First-principles data

We ran r2SCAN on Mo4IrRhCu2 [P4/mmm] (-1.5% biaxial strain in the (001) plane) and found that its lattice constant a is 3.660 Å, its lattice constant c is 8.312 Å, its density is 12.02 g/cm³, its mean distance to the nearest neighbour is 2.588 Å, its shortest distance from Rh to its first shell of neighbours is 2.588 Å and its longest distance from Rh to its first shell of neighbours is 2.770 Å.
When CrMnPt6 [P4/mmm] is calculated with PBEsol, the density is 18.37 g/cm³, the mean distance to the nearest neighbour is 2.723 Å, the lattice constant a is 3.868 Å, the lattice constant c is 7.718 Å and the mean distance from the Pt site to its 12 nearest neighbours is 2.733 Å.
We ran HSE06 on orthorhombic ordered CdS$_{0.25}$Se$_{0.75}$ [Pmm2, orthorhombic] (on the lattice of Hg4SSe3) and found that its theoretical smallest direct gap is 1.520 eV and its hole mass (harmonic mean over directions) is 0.314 m_e.
We ran mBEEF on orthorhombic In$_{3}$Gd$_{3}$Si [Imm2, orthorhombic] (remark: doubtful: it includes the strain energy of another functional's geometry) and found that its formation energy is -0.50 eV/atom.
We ran r²SCAN+D4 on hexagonal ZnAu$_{5}$ [P$\bar{6}$2m, hexagonal] and found that its density of states within about 0.2 eV of the Fermi level is 0.266 states/eV per atom.
Experimentally, CuScO2 (3-layer polytype, R-3m) has an optical gap of 3.88 eV (powder, UV-vis absorption spectra). We ran CAM-B3LYP on 2H-CuScO$_{2}$ [P6$_{3}$/mmc, hexagonal] and found that its theoretical smallest direct gap is 7.006 eV.
When hexagonal AuTa$_{4}$C$_{2}$As [P$\bar{6}$m2, hexagonal] (-1.6% biaxial strain in the (0001) plane) is calculated with r2SCAN, the strain normal to the (0001) plane is 1.568 %.
We ran MACE-MPA-0 (machine-learned potential) on monoclinic Zr$_{6}$C$_{3}$N$_{2}$ [C2/m, monoclinic] and found that its shear modulus (Hill average) is 133.2 GPa, its Young's modulus (Hill average) is 327.0 GPa, its Poisson's ratio (Hill average) is 0.227, its longitudinal speed of sound in a polycrystal is 7.546 km/s, its transverse speed of sound in a polycrystal is 4.483 km/s and its elastic Debye temperature is 614.3 K.